Formula; Space group; System; Method; Theoretical E_gap [eV]; lab value
ilmenite-type SnMnO3; -; -; r2SCAN0; 3.60; -
AlGaO3; Cm, no. 8; (100)-plane biaxial strain: +2%; PBE0@PBE; 5.56; AlGaO3 (alloy, R-3c): band gap = 6.45 eV (film, XPS energy-loss onset)